DFT results

Compound & Space group & Case & Theory & Remark & Result & experiment \\
\hline
Ag2Na3Cl5 & No. 71 & neutral Ag-site vacancy, 30-site supercell & r2SCAN & - & largest spin moment on one atom 0.133 μB & - \\
TlAs & F-43m & (110) surface, 9.0 Å film & PBEsol & doubtful: it includes the strain energy of another functional's geometry & surface energy 0.39 J/m² & - \\
MnNbBaAs2 & No. 119 & - & PET-OMat-S (machine-learned potential) & without LO-TO splitting & highest zone-center phonon frequency 246 cm⁻¹ & - \\
CrN & No. 187 & - & PET-OMat-S (machine-learned potential) & - & volume 8.1 Å³ per atom & CrN (Fm-3m): volume = 8.92 Å³/atom (diffraction) \\
AlAu & No. 11 & (010)-oriented surface, film thickness 5.2 Å & PBEsol & - & density of states within about 0.4 eV of the Fermi level 0.320 states/eV per atom & - \\
InSb & Pmmn & (010) surface, 9.0 Å film & PBE & - & calculated band gap 0.00 eV & bulk InSb (F-43m): band gap = 0.16 eV \\
MgZnSi2O6 & R3 & V substituting for Si (site 1 of 2), 25% V & HSE03 & doubtful & calculated widest gap near the Fermi level 2.690 eV & - \\
WN & P63mc & (10-10) surface, 10.0 Å film & PBEsol & - & work function 4.90 eV & WN (phase not stated): work function = 5 eV (capacitor top electrode material) \\
Ni6Pd3CoFeMn & No. 6 & - & PBEsol & - & density 9.827 g/cm³; mean distance to the nearest neighbour 2.480 Å; lattice constant a 5.137 Å; lattice constant b 3.605 Å; lattice constant c 8.092 Å; β of the conventional cell 108.5 ° & - \\
Pt3S2Se4 & No. 156 & Cl-on-S substitution (site 1 of 2), site fraction 1/8 & rev-vdW-DF2 & - & substitution energy 0.38 eV & - \\
ZrTi4N5 & Immm & (001) surface, 15.2 Å film & r2SCAN & - & surface energy 2.87 J/m² & - \\
HfSTe & - & Bi-on-Te substitution in a sheet, 14.3% Bi doping & LDA & doubtful & work function 5.12 eV & - \\
Ga4Sr & No. 139 & - & PBEsol+D3(BJ) & - & density of states within about 0.4 eV of the Fermi level 0.266 states/eV per atom & - \\
NaCl-type LaSe & - & neutral Se-site vacancy, 32-site supercell, μ_La at the La-rich limit & LDA & - & formation energy 0.65 eV & - \\
ordered Na0.5Li0.5Sn2As2 & No. 10 & - & PBE & - & volume 25.6 Å³ per atom & - \\
AlNi & No. 166 & (10-10)-oriented surface, film thickness 6.2 Å & PBEsol & - & density of states within about 0.2 eV of the Fermi level 0.620 states/eV per atom & - \\